Simulation summary

According to DFT-r2SCAN, TaMoCS (space group P3m1) has a N(E) within ~0.2 eV of EF of 0.424 states/eV per atom and a mean carrier speed at the Fermi energy of 5.358 10⁵ m/s. According to rSCAN, A15 Nb3Ga has a N(E) within ~0.2 eV of EF of 1.436 states/eV per atom. According to DFT-PBEsol, CsCl-type RuSi (space group Pm-3m) (+0.75% uniaxial strain along [110]) (remark: doubtful) has a N(E) within ~0.2 eV of EF of 0.125 states/eV per atom. At the optB86b-vdW level, CrB-type CaSi (space group Cmcm) (+0.8% biaxial strain in the (001) plane) shows a N(E) within ~0.2 eV of EF of 0.452 states/eV per atom, a mean carrier speed at the Fermi energy of 3.684 10⁵ m/s, a total energy per atom referenced to zero strain of 1.067 meV per atom and an avg. in-plane stress (+ = tension) of 0.939 GPa. According to DFT-PBEsol, Ge2Sn (space group I41/amd) has a N(E) within ~0.2 eV of EF of 0.085 states/eV per atom, a polycrystalline shear modulus in the Voigt-Reuss-Hill approximation of 33.09 GPa, a Hill Young's modulus EH of 82.91 GPa, a c11 of 102.4 GPa, a c12 of 24.80 GPa and a c13 of 40.01 GPa. According to DFT-PBEsol, Ti (space group P6/mmm) (+1.5% shear deformation between [11-20] and [0001]) has a N(E) within ~0.2 eV of EF of 0.963 states/eV per atom, a mean carrier speed at the Fermi energy of 2.287 10⁵ m/s, a ħω_p (directional average) of 3.240 eV, a direction-averaged resistivity scaling figure of merit (ρ0λ) of 13.91 10⁻¹⁶ Ω m², a total energy per atom referenced to zero strain of 0.648 meV per atom and a tangential stress of 0.837 GPa. When unstrained Ti (P63/mmc) is measured, the plasma energy is 2.52 eV (Drude fit by eye to infrared optical constants). At the WC level, Zr3MoAl2N2 (space group P3m1) (on the lattice of Ti3MoAl2N2) shows a N(E) within ~0.2 eV of EF of 0.339 states/eV per atom. According to DFT-PBE, fluorite-type PtGa2 (+3.38% shear deformation between [110] and [001]) has a N(E) within ~0.2 eV of EF of 0.420 states/eV per atom, a mean carrier speed at the Fermi energy of 9.709 10⁵ m/s, a total energy per atom referenced to zero strain of 1.993 meV per atom and a tangential stress of 1.020 GPa. At the DFT-PBEsol level, tantalum molybdenum nitride (TaMoN2) (space group P63/mmc) shows a N(E) within ~0.2 eV of EF of 0.270 states/eV per atom, a polycrystalline shear modulus in the Voigt-Reuss-Hill approximation of 263.2 GPa, a Hill Young's modulus EH of 637.3 GPa, a c11 of 656.1 GPa, a c12 of 189.2 GPa and a c13 of 200.9 GPa. According to DFT-PBEsol, ZrSiTe (space group P4/nmm) (remark: doubtful) has a N(E) within ~0.2 eV of EF of 0.091 states/eV per atom. At the PW91 level, Ti2CSn MAX phase (-1% axial strain in the [0001] direction) shows a N(E) within ~0.2 eV of EF of 0.449 states/eV per atom. According to DFT (LDA), lithium gallium germanide (LiGaGe) (space group F-43m) has a N(E) within ~0.2 eV of EF of 0.030 states/eV per atom. According to r²SCAN+rVV10, CuAuSn intermetallic (space group I4/mmm) has a N(E) within ~0.2 eV of EF of 0.278 states/eV per atom. At the DFT-PBEsol level, AuSn2 intermetallic (space group Fm-3m) shows a N(E) within ~0.2 eV of EF of 0.531 states/eV per atom, a mean carrier speed at the Fermi energy of 9.644 10⁵ m/s, a ħω_p (directional average) of 7.753 eV and a direction-averaged resistivity scaling figure of merit (ρ0λ) of 8.697 10⁻¹⁶ Ω m². At the rSCAN level, Li2AgAl intermetallic (space group F-43m) shows a N(E) within ~0.2 eV of EF of 0.309 states/eV per atom and a mean carrier speed at the Fermi energy of 10.49 10⁵ m/s. According to vdW-DF-C09, 3R-CaSi2 (space group R-3m) has a N(E) within ~0.2 eV of EF of 0.232 states/eV per atom and a mean carrier speed at the Fermi energy of 4.160 10⁵ m/s. According to DFT-PBEsol, TaMoCAs (space group P3m1) has a N(E) within ~0.2 eV of EF of 0.383 states/eV per atom, a mean carrier speed at the Fermi energy of 3.119 10⁵ m/s, a polycrystalline shear modulus in the Voigt-Reuss-Hill approximation of 140.1 GPa, a Hill Young's modulus EH of 354.0 GPa, a c11 of 361.3 GPa and a c12 of 175.7 GPa. At the DFT-r2SCAN level, HfTiWC2 (space group R3m) shows a N(E) within ~0.2 eV of EF of 0.252 states/eV per atom. According to WC, rock-salt ScN (space group Fm-3m) has a N(E) within ~0.2 eV of EF of 0.028 states/eV per atom. At the rSCAN level, CoAl3 intermetallic (space group P4/mmm) shows a N(E) within ~0.2 eV of EF of 0.399 states/eV per atom and a mean carrier speed at the Fermi energy of 6.281 10⁵ m/s. At the DFT-r2SCAN level, zincblende TaN shows a N(E) within ~0.2 eV of EF of 0.602 states/eV per atom, a mean carrier speed at the Fermi energy of 4.110 10⁵ m/s, a ħω_p (directional average) of 4.834 eV, a direction-averaged resistivity scaling figure of merit (ρ0λ) of 9.471 10⁻¹⁶ Ω m² and an energy per atom referenced to the WC-type structure of 521.5 meV per atom. According to DFT-PBEsol, fcc Cu has a N(E) within ~0.2 eV of EF of 0.296 states/eV per atom, a mean carrier speed at the Fermi energy of 10.97 10⁵ m/s, a polycrystalline shear modulus in the Voigt-Reuss-Hill approximation of 59.17 GPa, a Hill Young's modulus EH of 158.7 GPa, a c12 of 145.9 GPa and a c44 of 92.62 GPa. Measurements on it find a shear modulus of 46.4 GPa (polycrystal, 293 K, annealed electrolytic copper), a Young's modulus of 129.8 GPa (isotropic), a C12 of 122.5 GPa (fcc, single crystal, 298 K) and a C44 of 75 GPa (single crystal, 300 K). At the DFT-PBEsol level, Ta2IrCu intermetallic (space group I4/mmm) shows a N(E) within ~0.2 eV of EF of 0.745 states/eV per atom, a mean carrier speed at the Fermi energy of 4.494 10⁵ m/s, a polycrystalline shear modulus in the Voigt-Reuss-Hill approximation of 74.96 GPa, a Hill Young's modulus EH of 204.1 GPa, a c11 of 280.0 GPa and a c12 of 237.9 GPa. According to DFT-PBEsol, hcp Li (space group P63/mmc) (+3% uniaxial strain along [0001]) has a N(E) within ~0.2 eV of EF of 0.488 states/eV per atom, a mean carrier speed at the Fermi energy of 7.819 10⁵ m/s, a ħω_p (directional average) of 6.501 eV, a Drude ħω_p (ab-plane component) of 6.587 eV, a Drude plasma frequency for light polarized along c of 6.326 eV and a direction-averaged resistivity scaling figure of merit (ρ0λ) of 9.773 10⁻¹⁶ Ω m². As measured, unstrained Li (Im-3m) has a plasma energy of 6.4 eV (Drude fit to optical data) and a plasma energy of 6.4 eV (by fitting optical data). According to LAK, AuZnAs (space group F-43m) has a N(E) within ~0.2 eV of EF of 0.224 states/eV per atom and a mean carrier speed at the Fermi energy of 7.764 10⁵ m/s. At the DFT (LDA) level, MgRu2 intermetallic (space group Fd-3m) shows a N(E) within ~0.2 eV of EF of 1.683 states/eV per atom and a largest local magnetic moment (spin contribution) of 0.003 Bohr magnetons. At the DFT-PBEsol level, molybdenum phosphide (MoP) (space group P-6m2) (-1.5% axial strain in the [11-20] direction) shows a N(E) within ~0.2 eV of EF of 0.373 states/eV per atom, a mean carrier speed at the Fermi energy of 6.444 10⁵ m/s, a ħω_p (directional average) of 5.617 eV, a direction-averaged resistivity scaling figure of merit (ρ0λ) of 10.99 10⁻¹⁶ Ω m², a total energy per atom referenced to zero strain of 2.900 meV per atom and a uniaxial stress σ (positive in tension) of -4.536 GPa. At the DFT-PBEsol level, L12 ScAl3 (biaxially strained by -4.5% in the (110) plane, cell otherwise fixed) shows a N(E) within ~0.2 eV of EF of 0.300 states/eV per atom, a mean carrier speed at the Fermi energy of 7.437 10⁵ m/s, a ħω_p (directional average) of 5.953 eV, a direction-averaged resistivity scaling figure of merit (ρ0λ) of 12.30 10⁻¹⁶ Ω m², a total energy per atom referenced to zero strain of 55.66 meV per atom and an avg. in-plane stress (+ = tension) of -13.22 GPa. At the DFT-r2SCAN level, lanthanum gold germanide (LaAuGe) (space group P63mc) (remark: doubtful) shows a N(E) within ~0.2 eV of EF of 0.197 states/eV per atom. At the revPBE level, tantalum boride (TaB) (space group Cmcm) shows a N(E) within ~0.2 eV of EF of 0.205 states/eV per atom and a mean carrier speed at the Fermi energy of 6.678 10⁵ m/s. At the DFT-PBEsol level, lithium silicide (Li3Si) (space group Pm-3m) shows a N(E) within ~0.2 eV of EF of 0.518 states/eV per atom, a mean carrier speed at the Fermi energy of 6.463 10⁵ m/s, a ħω_p (directional average) of 6.887 eV and a direction-averaged resistivity scaling figure of merit (ρ0λ) of 8.147 10⁻¹⁶ Ω m². According to LDA (VWN), PtCu intermetallic (space group P-6m2) (remark: doubtful) has a N(E) within ~0.2 eV of EF of 0.422 states/eV per atom.